With HSE06@PBE, we obtain for a 2D sheet of monoclinic Sn4Se5S3 in Cm, No. 8 (2 ML) a computed minimum direct band gap of 1.488 eV. Calculations on a 2D sheet of monoclinic HfSSe in C2/m, No. 12 (number of layers: 1) with rev-vdW-DF2 yield a conduction band minimum below the vacuum level of 5.4 eV. Calculations on the (11-20) facet of trigonal NiCdZnSn in P3m1, No. 156 (6.3 Å thin film) with PBEsol yield a surface energy γ of 1.0 J m⁻². With r2SCAN, we obtain for cubic Al4As3P in P-43m, No. 215 an a-axis length of 5.624 Å. With PBEsol, we obtain for the (11-20) surface of Al3As2Sb in P3m1 (4.1 Å film) a surface energy γ of 0.6 J m⁻². Calculations on Ge_N in willemite-II silicon nitride in I-43d, No. 220 (1-in-16 replacement) with SevenNet-0 (machine-learned potential) yield an energy of substitution of 6.8 eV. With r²SCAN+rVV10, we obtain for the (10-10) facet of rhombohedral Ba4HgCdSn2 in R-3m, No. 166 (3.5 Å thin film) a VBM depth below vacuum of 2.6 eV. With LAK, we obtain for neutral Vac_Zr in cubic Laves phase ZrV2 (24 atoms/cell) a N(E) within ~0.4 eV of EF of 1.354 states/eV per atom. Calculations on gallium phosphide with PBEsol yield an atomic volume of 20 A^3/atom. In the lab, it shows a volume of 20.24 Å³/atom (diffraction). Calculations on Pt9Ga2Sn in P-3m1 with PBEsol yield a heat of formation of -0.4 eV/atom. With rev-vdW-DF2, we obtain for a 2D sheet of orthorhombic Sn2SSe in Amm2, No. 38 (number of layers: 1) a cleavage energy of 0.5 J m⁻². Calculations on a (001) film of TaB (about 8 Å thick, with Mo for the outermost Ta) with PBEsol yield a N(E) within ~0.2 eV of EF of 0.540 states/eV per atom. With PBEsol, we obtain for the (110) facet of tetragonal CrTi3ZrN5 in I4mm, No. 107 (8.6 Å thin film) a surface energy γ of 1.3 J m⁻². Calculations on a neutral Ti vacancy in HfTi2N3 in P-3m1 (24-atom cell, from the pure elements) with MACE-MPA-0 (machine-learned potential) yield a formation energy of 3.2 eV. Calculations on a 2D sheet of monoclinic indium monosulfide in C2/m, No. 12 (number of layers: 1) with HSE06@PBE yield a computed minimum direct band gap of 3.002 eV. As measured, bulk InS (Pnnm) has a smallest direct gap of 2.45 eV (single crystal, 290 K, electroreflectance). Calculations on triclinic Hf2Zr2S4TeSe3 in P1, No. 1 with PBEsol yield an atomic volume of 31 A^3/atom. With PBE+D3(BJ), we obtain for orthorhombic WMoS4 in Pmmn, No. 59 an a-axis length of 3.152 Å, a unit cell dimension b of 12.10 Å, a c-axis lattice parameter of 5.459 Å, a density of 6.510 g cm⁻³, an average nearest-neighbor distance of 2.402 Å and an average interlayer spacing of 6.050 Å. With PBEsol, we obtain for neutral V_O (next to 4 Mg and 2 Zn) in tetragonal Mg4ZnO5 in I4/m, No. 87 (40 atoms/cell) an avg. 1NN radial relaxation around the defect (+ outward, − inward) of -0.029 Å and a maximum displacement of a host atom from its unrelaxed position of 0.216 Å. With PET-OMAD-S (machine-learned potential), we obtain for the (110) facet of tetragonal RhPtAl2 in P4/mmm, No. 123 (4.4 Å thin film) a surface energy γ of 1.5 J m⁻². With PBE+D3, we obtain for the (11-20) facet of rhombohedral calcium nitride bromide in R-3m, No. 166 (3.7 Å thin film) a VBM depth below vacuum of 2.9 eV. With PBE, we obtain for the (100) facet of rhombohedral Hf5C2N3 in R-3m, No. 166 (5.6 Å thin film) an average nearest-neighbor distance of 2.070 Å, a vertical distance between the film's topmost and bottommost nuclei of 4.625 Å and a minimum atomic pair distance r_min of 2.009 Å. Calculations on a neutral O vacancy in a sheet of LiOH (24-atom cell) with r2SCAN (remark: doubtful) yield a VBM depth below vacuum of 5.2 eV. With LDA, we obtain for the (010) surface of Pb4SnSe5 in R-3m (8.6 Å film) a VBM depth below vacuum of 4.7 eV. With r²SCAN+rVV10, we obtain for rhombohedral CaCdC2O6 in R-3, No. 148 an atomic volume of 12 A^3/atom.